When tetragonal KMn2N2 in I4/mmm is calculated with r2SCAN, the average volume per atom is 15.1 A^3/atom. When triclinic LiLaW2O8 in P-1 is calculated with HSE06, the average volume per atom is 13.4 A^3/atom. We ran r2SCAN on tetragonal ZrHg in P4/mmm and found that its average volume per atom is 21.3 A^3/atom. In the lab, it shows a volume of 20.65 Å³/atom (diffraction). When Rb2CO3 in P21/c is calculated with r2SCAN, the average volume per atom is 18.0 A^3/atom. Measurements on it find a volume of 17.97 Å³/atom (diffraction). We ran r2SCAN+rVV10 on orthorhombic PrAuZn in Pnma and found that its average volume per atom is 21.7 A^3/atom. We ran HSE06+D3 on cubic Th3Ni3Sb4 in I-43d and found that its average volume per atom is 20.9 A^3/atom. When orthorhombic HfTe5 in Cmcm is calculated with r2SCAN+rVV10, the average volume per atom is 33.6 A^3/atom. As measured, it has a volume of 32.95 Å³/atom (diffraction). When rhombohedral OsRh36Sn23 in R3 (no spin) is calculated with r2SCAN, the average volume per atom is 17.7 A^3/atom. We ran r2SCAN on trigonal BaMg2Bi2 in P-3m1 and found that its average volume per atom is 34.2 A^3/atom. In experiments on it, the volume is 33.63 Å³/atom (diffraction). We ran r2SCAN on GeSi3 in P-4m2 and found that its average volume per atom is 20.7 A^3/atom. We ran r2SCAN+rVV10 on monoclinic RaBe(PO4)F in Cc and found that its average volume per atom is 12.8 A^3/atom. We ran r2SCAN on monoclinic CaMg31Ru32P32 in Cm and found that its average volume per atom is 14.6 A^3/atom. We ran r2SCAN+rVV10 on orthorhombic LaBiS3 in Pnma and found that its average volume per atom is 25.3 A^3/atom. When tetragonal Al4C2SeS in I-4 is calculated with r2SCANh, the average volume per atom is 15.7 A^3/atom. We ran r2SCAN+rVV10 on moganite (SiO2) and found that its average volume per atom is 12.2 A^3/atom. Experimentally, SiO2 (C2/c) has a volume of 12.67 Å³/atom (298 K, diffraction). When orthorhombic NbVMo2B4 in Amm2 is calculated with r2SCAN, the average volume per atom is 10.3 A^3/atom. We ran r2SCAN on orthorhombic Y3Cu2Ga3 in Cmcm and found that its average volume per atom is 20.1 A^3/atom. When triclinic Cs8Sm7Ge8SbSe32 in P1 is calculated with HSEsol, the average volume per atom is 30.9 A^3/atom. When trigonal NiCoTe2 in P-3m1 is calculated with r2SCAN, the average volume per atom is 18.6 A^3/atom. When orthorhombic CsCdInF6 in Pnma (no spin) is calculated with r2SCAN, the average volume per atom is 18.0 A^3/atom. We ran r2SCAN on half-Heusler DyPtBi and found that its average volume per atom is 24.9 A^3/atom. We ran r2SCAN on rhombohedral Zr35Ti36MnAl36 in R-3m and found that its average volume per atom is 18.5 A^3/atom. When MnP-type CoP is calculated with PBEsol, the average volume per atom is 11.1 A^3/atom. In experiments on it, the volume is 11.66 Å³/atom (diffraction). We ran B3LYP on monoclinic Cd11Ga(CN2)12 in C2/m and found that its average volume per atom is 13.7 A^3/atom. We ran r2SCAN on monoclinic Ba2NdBiO6 in C2/m and found that its average volume per atom is 16.7 A^3/atom. We ran r2SCAN on rhombohedral Al28C21F in R3 (no spin) and found that its average volume per atom is 11.4 A^3/atom. We ran r2SCAN on monoclinic Ta4Sn in C2/m and found that its average volume per atom is 18.7 A^3/atom. We ran r2SCAN+rVV10 on Hg8Cd3MnTe12 in P1 and found that its average volume per atom is 34.4 A^3/atom. We ran HSEsol on Ag23Cu(PO4)8 in I-4 and found that its average volume per atom is 13.2 A^3/atom. When orthorhombic Sr2Pt2Cu in Immm is calculated with r2SCAN, the average volume per atom is 22.7 A^3/atom. When tetragonal CdZn3Se4 in I-42m is calculated with r2SCAN, the average volume per atom is 24.1 A^3/atom. We ran r2SCAN on tetragonal MgZn4Se5 in I-4 and found that its average volume per atom is 23.4 A^3/atom.